Computed values

## InBa₂SbSe₅ [Cmc2₁]
DFT-r2SCAN results
cell parameter a: 4.329 angstrom
b: 19.279 angstrom
lattice parameter c: 13.290 angstrom
expt.: a = 4.305, b = 18.968, c = 13.034 Å (153 K, diffraction, on the paper's own axes)

## ZrCuRbS₃ [Cmcm]
revTPSS results
cell parameter a: 3.745 angstrom
b: 14.874 angstrom
lattice parameter c: 9.749 angstrom
expt.: a = 3.76 Å (single crystal, 293 K, single-crystal X-ray diffraction, on the paper's own axes)

## Gd₂Ba₃P₄S₁₆ [Pbcn]
HSE06+D3 results
cell parameter a: 18.854 angstrom
b: 10.112 angstrom
lattice parameter c: 12.561 angstrom
expt.: a = 19.127, b = 10.28, c = 12.648 Å (293 K, diffraction, on the paper's own axes)

## C15 Ni₂Sc
DFT-PBEsol results
cell parameter a: 6.811 angstrom
expt.: a = 6.926 Å (diffraction)

## MnCsBr₃ [P6₃/mmc]
BEEF-vdW results
cell parameter a: 7.925 angstrom
lattice parameter c: 6.619 angstrom
expt.: a = 7.618, c = 6.519 Å (diffraction)

## TiBe12 [I4/mmm]
PBE0 results
cell parameter a: 7.315 angstrom
lattice parameter c: 4.123 angstrom
expt.: a = 7.36, c = 4.195 Å (ThMn12 type)

## AuSc [Pm-3m]
optB88-vdW results
cell parameter a: 3.391 angstrom
expt.: a = 3.37 Å (CsCl type, 298 K)

## D023 Al₃Zr
LAK results
cell parameter a: 4.021 angstrom
lattice parameter c: 17.335 angstrom
expt.: a = 3.999, c = 17.283 Å